With HSE06, we obtain for Al₃CuP₂Se₂ in P-4m2 a unit-cell parameter a of 3.892 Å, a c-axis length of 11.20 Å, a volumetric mass density of 3.568 g/cm³ and an average nearest-neighbour interatomic distance of 2.389 Å.
With HSE06, we obtain for Ca4Hf3O10 in I4/mmm a unit-cell parameter a of 4.062 Å, a c-axis length of 28.19 Å, a volumetric mass density of 6.109 g/cm³ and an average nearest-neighbour interatomic distance of 2.144 Å.
With r2SCAN+D3(BJ), we obtain for C₇H₈N₄S in P2₁ (remark: doubtful: two programs disagree under rVV10) a unit-cell parameter a of 4.286 Å.
Calculations on phosphorus trifluoride in Ama2 with HSE06+D3 (remark: doubtful: two programs disagree under rev-vdW-DF2) yield a unit-cell parameter a of 8.023 Å, a lattice parameter b of 8.137 Å and a c-axis length of 4.472 Å.
With r2SCAN, we obtain for ordered Sn₀.₅Si₀.₅N in Ima2 a unit-cell parameter a of 5.493 Å, a lattice parameter b of 7.489 Å, a c-axis length of 4.915 Å, a volumetric mass density of 5.743 g/cm³, an average nearest-neighbour interatomic distance of 1.876 Å and a shortest bond length from N to its first coordination sphere of 1.718 Å.
With PBE+U, we obtain for FeAg₃Cs₂O₄ in Ibam a unit-cell parameter a of 5.704 Å, a lattice parameter b of 11.31 Å and a c-axis length of 12.67 Å.
Calculations on SnCoIrMn in F-43m with PBEsol yield a unit-cell parameter a of 6.108 Å, a volumetric mass density of 12.38 g/cm³, an average nearest-neighbour interatomic distance of 2.645 Å, a shortest bond length from Mn to its first coordination sphere of 2.645 Å and a maximum distance from Mn to its first-shell neighbors of 2.645 Å.
Calculations on Cu₄Ag₃Rh in P2/m (+1.6% biaxial strain in the (001) plane) with r2SCAN yield a unit-cell parameter a of 4.788 Å, a lattice parameter b of 2.748 Å, a c-axis length of 8.816 Å, a volumetric mass density of 9.888 g/cm³, an average nearest-neighbour interatomic distance of 2.633 Å and a shortest bond length from Ag to its first coordination sphere of 2.610 Å.
Calculations on La4RhAg2In in R-3m with r2SCAN yield a unit-cell parameter a of 5.389 Å, a c-axis length of 25.84 Å, a volumetric mass density of 7.580 g/cm³, an average nearest-neighbour interatomic distance of 3.093 Å, a shortest bond length from Ag to its first coordination sphere of 3.131 Å and a maximum distance from Ag to its first-shell neighbors of 4.004 Å.
Calculations on PbPt₆Ta in Cmmm (P4/mmm order) with r2SCAN yield a unit-cell parameter a of 5.683 Å, a lattice parameter b of 5.684 Å, a c-axis length of 8.173 Å, a volumetric mass density of 19.61 g/cm³ and an average nearest-neighbour interatomic distance of 2.773 Å.
With r2SCAN, we obtain for orthorhombic CuSrO₂ (at 5 GPa) a unit-cell parameter a of 3.483 Å, a lattice parameter b of 16.11 Å, a c-axis length of 3.885 Å, a volumetric mass density of 5.580 g/cm³, an average nearest-neighbour interatomic distance of 2.028 Å and a shortest bond length from Cu to its first coordination sphere of 1.882 Å. When CuSrO2 (Cmcm) is measured, a = 3.58, b = 16.33, c = 3.92 Å (on the paper's own axes). When CuSrO2 (Cmcm) at ambient pressure is measured, the density is 5.32 g/cm³ (single crystal, X-ray density).
Calculations on LaCaSe₂ in P4/mmm (+1.5% biaxial strain in the (001) plane) with r2SCAN yield a unit-cell parameter a of 4.329 Å, a c-axis length of 6.019 Å, a volumetric mass density of 4.960 g/cm³, an average nearest-neighbour interatomic distance of 3.010 Å, a shortest bond length from Ca to its first coordination sphere of 3.010 Å and a maximum distance from Ca to its first-shell neighbors of 3.061 Å.
With r2SCAN, we obtain for Ti₂Zr₃Si₃ in Cmcm (+1% biaxial strain in the (100) plane) a unit-cell parameter a of 3.746 Å, a lattice parameter b of 11.41 Å, a c-axis length of 13.52 Å, a volumetric mass density of 5.216 g/cm³, an average nearest-neighbour interatomic distance of 2.608 Å and a shortest bond length from Zr to its first coordination sphere of 2.790 Å.
Calculations on VSr₂GeO₆ in Fm-3m with r2SCAN yield a unit-cell parameter a of 7.668 Å, a volumetric mass density of 5.817 g/cm³, an average nearest-neighbour interatomic distance of 2.063 Å, a shortest bond length from O to its first coordination sphere of 1.896 Å and a maximum distance from O to its first-shell neighbors of 1.938 Å.
Calculations on BaLaZnNbO6 in P1 with PBEsol yield a unit-cell parameter a of 5.664 Å, a lattice parameter b of 5.665 Å, a c-axis length of 5.687 Å, a volumetric mass density of 6.756 g/cm³ and an average nearest-neighbour interatomic distance of 2.099 Å.
With r2SCAN, we obtain for La4GeSi3 in Pmm2 (+1.5% biaxial strain in the (001) plane) a unit-cell parameter a of 4.085 Å, a lattice parameter b of 4.680 Å, a c-axis length of 11.20 Å, a volumetric mass density of 5.526 g/cm³, an average nearest-neighbour interatomic distance of 2.895 Å and a shortest bond length from La to its first coordination sphere of 3.193 Å.
Calculations on Ta₅V₃ in P4/mmm (+2% biaxial strain in the (001) plane) with r2SCAN yield a unit-cell parameter a of 3.250 Å, a c-axis length of 12.59 Å, a volumetric mass density of 13.21 g/cm³, an average nearest-neighbour interatomic distance of 2.753 Å, a shortest bond length from V to its first coordination sphere of 2.747 Å and a maximum distance from V to its first-shell neighbors of 2.765 Å.
Calculations on C₄H₅IN₂O in P-1 (-4.5% biaxial strain in the (010) plane) with HSE06+D3 yield a unit-cell parameter a of 5.980 Å, a lattice parameter b of 7.417 Å, a c-axis length of 7.400 Å, a volumetric mass density of 2.478 g/cm³, an average nearest-neighbour interatomic distance of 1.239 Å and a shortest bond length from O to its first coordination sphere of 1.341 Å. Experimentally, C4H5IN2O (P-1) has a = 6.526, b = 7.349, c = 7.64 Å (single crystal, 293 K, single-crystal diffraction, on the paper's own axes).
Calculations on C₁₀H₈I₂N₂Pt in C2/c with r2SCAN+rVV10 yield a unit-cell parameter a of 17.11 Å, a lattice parameter b of 9.793 Å, a c-axis length of 7.388 Å, a volumetric mass density of 3.456 g/cm³, an average nearest-neighbour interatomic distance of 1.304 Å and a β (conventional cell) of 110.1 deg.
Calculations on AlY₃Te₆ in R-3 with HSE06 yield a unit-cell parameter a of 7.467 Å, a c-axis length of 20.15 Å, a volumetric mass density of 5.423 g/cm³, an average nearest-neighbour interatomic distance of 2.894 Å, a shortest bond length from Te to its first coordination sphere of 2.822 Å and a maximum distance from Te to its first-shell neighbors of 3.084 Å.
With HSE06, we obtain for 2H-cuprous aluminate in P6₃/mmc a unit-cell parameter a of 2.856 Å, a c-axis length of 11.31 Å, a volumetric mass density of 5.095 g/cm³, an average nearest-neighbour interatomic distance of 1.877 Å, a shortest bond length from Cu to its first coordination sphere of 1.866 Å and a maximum distance from Cu to its first-shell neighbors of 1.866 Å. When it is measured, a = 2.863, c = 11.314 Å (delafossite, 2H). When CuAlO2 (rhombohedral, R-3m) is measured, the density is 5.104 g/cm³ (X-ray).
With r2SCAN, we obtain for Ti3Ta3Si4 in Amm2 a unit-cell parameter a of 3.443 Å, a lattice parameter b of 9.416 Å, a c-axis length of 9.460 Å, a volumetric mass density of 8.649 g/cm³ and an average nearest-neighbour interatomic distance of 2.502 Å.
Calculations on Pd5SnPb in P4/mmm with r2SCAN yield a unit-cell parameter a of 4.050 Å, a c-axis length of 7.651 Å, a volumetric mass density of 11.35 g/cm³, an average nearest-neighbour interatomic distance of 2.780 Å, a shortest bond length from Pb to its first coordination sphere of 2.772 Å and a maximum distance from Pb to its first-shell neighbors of 2.772 Å.
Calculations on tantala in C2/m with r2SCAN yield a unit-cell parameter a of 8.434 Å, a lattice parameter b of 6.803 Å, a c-axis length of 5.548 Å, a volumetric mass density of 5.995 g/cm³, an average nearest-neighbour interatomic distance of 1.873 Å and a β (conventional cell) of 129.7 deg. In experiments on Ta2O5 (phase not stated), the density is 8.02 g/cm³.
Calculations on ordered Sn₀.₅Ge₀.₅S₀.₅Se₁.₅ in P3m1 (+0.8% biaxial strain in the (0001) plane) with HSE06+D3 yield a unit-cell parameter a of 3.684 Å, a c-axis length of 24.83 Å, a volumetric mass density of 5.238 g/cm³, an average nearest-neighbour interatomic distance of 2.589 Å, a shortest bond length from S to its first coordination sphere of 2.493 Å and a maximum distance from S to its first-shell neighbors of 2.573 Å.
With r2SCAN, we obtain for Al₃B₄N₆As in R3m (-0.8% biaxial strain in the (0001) plane) a unit-cell parameter a of 2.906 Å, a c-axis length of 50.88 Å, a volumetric mass density of 3.792 g/cm³, an average nearest-neighbour interatomic distance of 1.655 Å, a shortest bond length from As to its first coordination sphere of 1.936 Å and an out-of-plane strain ε_⊥ for the (0001) orientation of 0.298 %.
Calculations on Na₂CsAs in Pmmn with HSE06 yield a unit-cell parameter a of 5.103 Å, a lattice parameter b of 7.116 Å, a c-axis length of 7.491 Å, a volumetric mass density of 3.099 g/cm³, an average nearest-neighbour interatomic distance of 3.206 Å and a shortest Na nearest-neighbor distance of 2.992 Å.
Calculations on ZnSnSeTe in P6₃mc with r2SCAN+rVV10 yield a unit-cell parameter a of 4.063 Å, a c-axis length of 16.68 Å, a volumetric mass density of 5.442 g/cm³ and an average nearest-neighbour interatomic distance of 2.629 Å.
With PBEsol, we obtain for ordered Sn₀.₈Ge₀.₂Te in I4 a unit-cell parameter a of 9.808 Å, a c-axis length of 6.239 Å, a volumetric mass density of 6.560 g/cm³ and an average nearest-neighbour interatomic distance of 2.984 Å.
Calculations on ordered Sr₀.₅Ca₀.₅Ge₂O₅ in P1 with r2SCAN yield a unit-cell parameter a of 5.520 Å, a lattice parameter b of 5.583 Å, a c-axis length of 6.924 Å, a volumetric mass density of 5.106 g/cm³ and an average nearest-neighbour interatomic distance of 1.854 Å.
With r2SCAN, we obtain for cubic double perovskite strontium zinc tungstate a unit-cell parameter a of 7.963 Å, a volumetric mass density of 6.846 g/cm³ and an average nearest-neighbour interatomic distance of 2.112 Å. As measured, it has a = 7.956 Å (diffraction).
With r2SCAN+D3(BJ), we obtain for C8H4Cl2N2 in C2/c a unit-cell parameter a of 3.803 Å, a lattice parameter b of 18.83 Å, a c-axis length of 10.73 Å, a volumetric mass density of 1.728 g/cm³, an average nearest-neighbour interatomic distance of 1.251 Å and a β (conventional cell) of 95.28 deg. Measurements on it find a = 3.828, b = 18.905, c = 10.887 Å (120 K, X-ray diffraction, on the paper's own axes).